1. cubic ordered Cs$_{0.5}$Rb$_{0.5}$SnI$_3$ (space group Fm$\bar{3}$m), element: Rb: PET-MAD, harmonic (on a structure that the potential relaxed and DFT didn't) lowest zone-center optical phonon frequency (MLIP, imaginary shown as negative) -26 cm-1, maximum phonon frequency at Γ from a machine-learned interatomic potential (no NAC) 126 cm-1, lowest cell-doubling zone-boundary phonon frequency (MLIP, imaginary modes shown as negative) -24 cm-1, largest imaginary phonon frequency from a machine-learning potential (given as negative, 0 if none) -26 cm-1, maximum phonon frequency (machine-learning potential) 155 cm-1
2. Cs3FeS5 (space group C2/c): r2SCAN+rVV10 total magnetic moment per atom 0.0 Bohr magnetons per atom
3. cubic MnRuAl$_2$ (space group Fm$\bar{3}$m): DFT-r2SCAN density 6.42 g/cm3, energy above the convex hull of competing phases 34 meV/atom, cohesive energy 4.72 eV atom⁻¹, N(E$_F$) 0.42 per eV per atom
4. orthorhombic BPS$_4$ (space group I222): DFT-HSE06 total magnetic moment per atom 0.0 Bohr magnetons per atom
5. trigonal BiAuSe$_2$ (space group P$\bar{3}$m1): r2SCAN+rVV10 total magnetic moment per atom 0.0 Bohr magnetons per atom
6. rhombohedral CuCrS$_2$ (space group R3m): DFT-PBE bulk modulus K 87 GPa
7. monoclinic SrLaInO$_4$ (space group C2/m): DFT-r2SCAN heat of formation -2.8 eV atom⁻¹
8. tetragonal NaAlS$_2$ (space group P4$_3$2$_1$2): DFT-HSE06 calculated electronic band gap 4.5 eV
9. tetragonal ZrTa$_2$ReOs$_2$ (space group P4/mmm): DFT-r2SCAN calculated electronic band gap 0.0 eV
10. orthorhombic LiSbS$_2$ (space group Pnma): DD-r2SCANH with spin-orbit coupling minimum direct energy gap less the fundamental gap with the dielectric-dependent hybrid DD-r²SCANH 0.00 eV
11. tetragonal TlBiO$_2$I (space group P4/mmm): r2SCAN+rVV10 density 8.83 g/cm3, energy above the convex hull of competing phases 14 meV/atom, cohesive energy 3.44 eV atom⁻¹
12. tetragonal Ta$_3$Os$_5$ (space group P4/mmm): DFT-PBE calculated electronic band gap 0.0 eV
13. CuCoMnF6 (space group Pc): r2SCAN+U largest atom-resolved magnetic moment 4.15 μB, spontaneous magnetization 0.00 T, FM stabilisation energy against the most favourable competing order -41 meV per magnetic atom
14. triclinic Na$_3$Cu$_2$OsO$_6$ (space group P$\bar{1}$): DFT-r2SCAN density 6.11 g/cm3, energy above the convex hull of competing phases 22 meV/atom, cohesive energy 4.31 eV atom⁻¹
15. Ag2HgI4 (space group P-42m): r2SCAN+rVV10 atomic volume 37 Å³ per atom [observed: volume 36.41 Å³/atom (diffraction)]
16. triclinic KAgBi$_2$O$_4$ (space group P$\bar{1}$): DFT-r2SCAN atomic volume 18 Å³ per atom